Zr2Ti3Ir (R-3m) / MACE-MPA-0 (machine-learned potential) / energy of formation -0.40 eV per atom
rock-salt cadmium selenide / HSE06 / volume 23.0 Å³ per atom [experiment: CdSe (P63mc): volume = 28.05 Å³/atom (diffraction)]
In5NSb4 (I-4) / SevenNet-0 (machine-learned potential) (remark: without LO-TO splitting) / top optical phonon 346 cm⁻¹
AsLa₄Te₃ (Cmmm) / HSE03 / theoretical band gap 0.00 eV
Ge₂O₃ (R3̄) / rVV10 / mean electron mass 1.35 electron masses
Se₄Te₂VW₂ (P3m1) / HSE06 / largest spin moment on one atom 1.309 μB
Mo₃W₅ (Cmmm), on the lattice of Ta3W5 / HISS / theoretical band gap 0.00 eV
GaIn₅Rh₄Ru₂ (I4mm) / PBEsol / lowest optical phonon at the zone centre (negative if imaginary) 73.79 cm⁻¹
aluminum nitride (F4̄3m), -1% biaxial strain in the (001) plane / evGW0@r2SCAN / theoretical smallest direct gap 6.503 eV [experiment: AlN (F-43m): smallest direct gap = 5.93 eV (film, spectroscopic ellipsometry)]
CsIO₆Pb (P312) / r²SCAN / lowest optical phonon at the zone centre (negative if imaginary) 52.89 cm⁻¹ / mean electronic relative permittivity 3.190 / long-wavelength refractive index (mean over directions) 1.786
Cd₄S₃Se₂Zn (R3m) / r2SCAN+SOC / hole mass (harmonic mean over directions) 0.377 m_e
CHf₃N₃Zr (Pmmm) / HSEsol / theoretical band gap 0.00 eV
Rb2MnI5Br (I4mm) / r²SCAN / density 4.432 g/cm³ / mean distance to the nearest neighbour 2.943 Å / lattice constant a 7.916 Å / lattice constant c 11.24 Å / mean distance from the I site to its first shell of neighbours 2.726 Å
AgPd₂Zn (Fm3̄m) / r2SCAN+rVV10 / volume 14.9 Å³ per atom
tetradymite-type Sb₂SeTe₂, +6.75% shear strain between [1-100] and [0001] / optB88-vdW (remark: without LO-TO splitting) / top optical phonon 174 cm⁻¹ [experiment: unstrained Sb2SeTe2 (rhombohedral tetradymite-type, R-3m): highest zone-centre phonon = 168 cm⁻¹ (300 K, polarised micro-Raman)]
As₂F₂O₆Se (P3̄) / BEEF-vdW / energy of formation -1.11 eV per atom